tetragonal Pd₂AuIn (space group P4/mmm, tetragonal) / MACE-MPA-0 (machine-learned potential) / second-order elastic constant C44: 64.84 GPa / Poisson's ratio from the Hill-averaged bulk and shear moduli: 0.348 / speed of sound (longitudinal, polycrystalline): 3.901 km s⁻¹ / vt (polycrystal): 1.885 km s⁻¹ / θD from elastic constants: 244.6 K
trigonal In₃AlSb₂As₂ (space group P3m1, trigonal) / DFT-PBEsol / volume: 30 Å3/atom
trigonal Hf₃Si₂N (space group P3̄m1, trigonal) / DFT-HSE06 (remark: doubtful: it relaxed to a cell whose proportions differ from the given one's by over 8%) / density of electronic states g(E) within roughly 0.2 eV on either side of the Fermi level: 0.454 states/eV per atom
tetragonal TaIr₃ (space group I4/mmm, tetragonal) / MACE-MPA-0 (machine-learned potential) / Voigt–Reuss–Hill shear modulus: 199.2 GPa / aggregate Young's modulus Y (VRH): 507.3 GPa / relative total energy (Pm3̄m phase taken as zero): 66.23 meV/atom / Poisson's ratio from the Hill-averaged bulk and shear moduli: 0.274 / speed of sound (longitudinal, polycrystalline): 5.545 km s⁻¹ / vt (polycrystal): 3.096 km s⁻¹
Ti6Al2O (space group P-3m1), at 9 GPa / DFT-PBEsol / computed band-gap energy: 0.0 eV
hexagonal Co₇Pd (space group P6̄m2, hexagonal), (101̄0) plane strained biaxially by +1% / DFT-PBEsol / volume: 11 Å3/atom
monoclinic AgAlGeS₄ (space group C2, monoclinic) / PBE0 / reflectivity at 589 nm: 15.75 % / optical constant n at 589 nm: 2.316 / extinction coefficient k at 589 nm: 0.000 / optical constant n at 193 nm: 2.645 / extinction coefficient k at 193 nm: 0.998
Cu3Au-type Mn₃Ge / r2SCAN+rVV10 / net magnetization: 2.3 μB per atom; vs measured: Mn3Ge (D0_22, I4/mmm): saturation moment per atom = 0.23 μB (298 K, composition Mn3.4Ge)
tetragonal Sn₄SSe₂Te (space group P4/mmm, tetragonal) / DFT-PBEsol / second-order elastic constant C44: 14.19 GPa / Poisson's ratio from the Hill-averaged bulk and shear moduli: 0.280 / speed of sound (longitudinal, polycrystalline): 3.864 km s⁻¹ / vt (polycrystal): 2.137 km s⁻¹ / θD from elastic constants: 236.5 K
Si6H16O4P2 (space group P-1) / DD-RSH-CAM / computed band-gap energy: 6.0 eV
trigonal Ga₂Al₄As₃Sb₃ (space group P3m1, trigonal) / vdW-DF-C09 (remark: doubtful: it includes the strain energy of another functional's geometry) / heat of formation: -0.2 eV per atom
orthorhombic Sn₂Pb₃Si₃ (space group Amm2, orthorhombic) / DFT-r2SCAN / volume: 31 Å3/atom
monoclinic potassium tetrachloroaurate (space group C2/c, monoclinic) / DFT-r2SCAN / D_calc: 3.756 g/cc / average nearest-neighbour interatomic distance: 2.470 Å / lattice parameter a: 12.21 Å / lattice constant b: 5.696 Å / cell length c: 9.807 Å / lattice parameter β (conventional cell): 101.6 deg; vs measured: KAuCl4 (monoclinic, P21/c): density = 3.75 g/cm³
Ag5F4I (space group I4/m), on the lattice of Ag5F4Br / DFT-r2SCAN / median optical transition energy E_med: 5.416 eV
rhombohedral PuCo₃ (space group R3̄m, rhombohedral) / DFT-PBEsol (remark: doubtful) / density of electronic states g(E) within roughly 0.4 eV on either side of the Fermi level: 1.989 states/eV per atom / spin polarization near EF: 71.41 % / largest local magnetic moment (spin contribution): 4.520 μ_B
BaFeSb2O6 (space group R3) / vdW-DF-C09 (remark: doubtful: it relaxed to a cell whose proportions differ from the given one's by over 8%) / largest local magnetic moment (spin contribution): 3.711 μ_B
α-carbon tetrafluoride (space group C2/c, monoclinic), at 1 GPa / DD-PBE0 / computed band-gap energy: 17.2 eV
monoclinic ZrPtNi₃Pd (space group Cm, monoclinic), Cm ordering, 42% unlike pairs / EAM (force field) / Voigt–Reuss–Hill shear modulus: 33.02 GPa / aggregate Young's modulus Y (VRH): 93.43 GPa / maximum zone-centre phonon frequency ω_max of the modelled cell: 372.2 1/cm / energy difference ΔE with respect to the R3m ordered configuration: -11.78 meV/atom / Poisson's ratio from the Hill-averaged bulk and shear moduli: 0.415 / speed of sound (longitudinal, polycrystalline): 4.470 km s⁻¹
monoclinic InSbF₆ (space group C2/m, monoclinic) / PET-MAD-S 1.6 (machine-learned potential) / heat of formation: -2.6 eV per atom
tetragonal MgLi₂SnS₄ (space group I4̄2m, tetragonal) / WC / heat of formation: -1.1 eV per atom
AgCNS (space group C2/c), -1.5% biaxial strain in the (100) plane, other dimensions held / LC-ωPBE / computed band-gap energy: 8.4 eV; vs measured: AgCNS (C2/c): band gap = 3.4 eV (powder, nanostructure, diffuse reflectance)
cubic KSnTa₂O₆ (space group Fm3̄m, cubic) / DFT-r2SCAN / density of electronic states g(E) within roughly 0.2 eV on either side of the Fermi level: 0.271 states/eV per atom / Voigt–Reuss–Hill shear modulus: 86.32 GPa / aggregate Young's modulus Y (VRH): 227.6 GPa / second-order elastic constant C11: 416.6 GPa / second-order elastic constant C12: 105.2 GPa / second-order elastic constant C44: 56.87 GPa
Ba2GaO3Br (space group P4/nmm), at 3 GPa / DFT-r2SCAN / CBM effective mass: 0.38 m₀
Ir5GaAl4 (space group P4/mmm), on the lattice of Co5GaAl4 / WC / density of electronic states g(E) within roughly 0.2 eV on either side of the Fermi level: 0.213 states/eV per atom